BaHfSe₃ in #62 / G0W0 with spin-orbit coupling / calculated band gap E_g 1.4 eV
LiAuS₂ in #2 / DFT-r2SCAN / ΔH_f -0.5 eV/atom
La₂YScO₆ in #14 / DFT-PBE / ΔH_f -3.5 eV/atom
Ba₃Ta₅O₁₅ in #127 / DFT-r2SCAN / theoretical density 8.13 g cm⁻³ / decomposition energy ΔE_d (compound minus competing phases) -5 meV per atom / energy of cohesion 7.11 eV/atom / Fermi-level density of states 0.10 per eV per atom
BaMnZnP₂ in #131 / DFT-r2SCAN / ΔH_f -0.9 eV/atom
Fe2NiP6 in Pnnm / DFT-PBE / shear modulus G 123 GPa / E-modulus 296 GPa
spinel hafnium(IV) nitride / DFT-r2SCAN / ΔH_f -1.9 eV/atom
Cs₃GeF₅ in #6 / DFT-r2SCAN / theoretical density 4.29 g cm⁻³ / energy of cohesion 3.85 eV/atom
La₂Rh₃Ga in #166 / DFT-r2SCAN / ΔH_f -0.9 eV/atom
HfNi₂ZnAl₄ in #139 / DFT-r2SCAN / ΔH_f -0.5 eV/atom
Cs₂RbCrO₄ in #4 / r2SCAN+U / ΔH_f -2.0 eV/atom
lutetium hydroxide (Lu(OH)₃) in #1 / r2SCAN+D4 / theoretical density 5.46 g cm⁻³ / decomposition energy ΔE_d (compound minus competing phases) 44 meV per atom
SrCrBi in P4/nmm / DFT-r2SCAN / theoretical density 6.57 g cm⁻³ / decomposition energy ΔE_d (compound minus competing phases) 152 meV per atom / energy of cohesion 3.05 eV/atom / Fermi-level density of states 0.01 per eV per atom
Ac₂BiAs in #166 / r2SCAN+rVV10 / ΔH_f -1.5 eV/atom
ScCo₃Be₂ in #191 / DFT-PBE / mean atomic volume 12 Å^3/atom
Cs₂Hf₅O₁₁ in #12 / r2SCANh / calculated minimum vertical gap between the valence and conduction bands 5.14 eV / calculated E_g (with SOC) 5.01 eV / theoretical density 8.34 g cm⁻³ / decomposition energy ΔE_d (compound minus competing phases) 81 meV per atom
Na₂Mn₂Cl₃F₃ in #155 / DFT-r2SCAN / net spin moment 0.0 μ_B/atom
BaV(PO₄)₂ in #12 / r2SCAN+rVV10 / net spin moment 0.0 μ_B/atom
Bi₂ScO₄Cl in #123 / DFT-HSE06 / calculated minimum vertical gap between the valence and conduction bands 2.86 eV
Li3Fe3Te2O12 in P1 / DFT-r2SCAN / calculated minimum vertical gap between the valence and conduction bands 1.30 eV
WCoP₂ in #194 / DFT-PBE / net spin moment 0.0 μ_B/atom
NdRu₂Ga₂B in #123 / DFT-PBE / ΔH_f -0.6 eV/atom
Li2MnO6H6 in R3 / the learned potential PET-OMATPES, at its own relaxed structure and not DFT's / V_0 (MLIP-relaxed structure) 6.92 Å^3/atom / MLFF-predicted E_form after MLFF relaxation -1.481 eV/atom / MLIP energy above competing phases (MLIP-relaxed structures) 48 meV per atom
Cs3Bi2Cl9 in P-3m1 / DD-r2SCANH with spin-orbit coupling / calculated band gap E_g 3.9 eV [experiment: Cs3Bi2Cl9 (Pnma): optical gap 3.02 eV (UV-vis absorption)]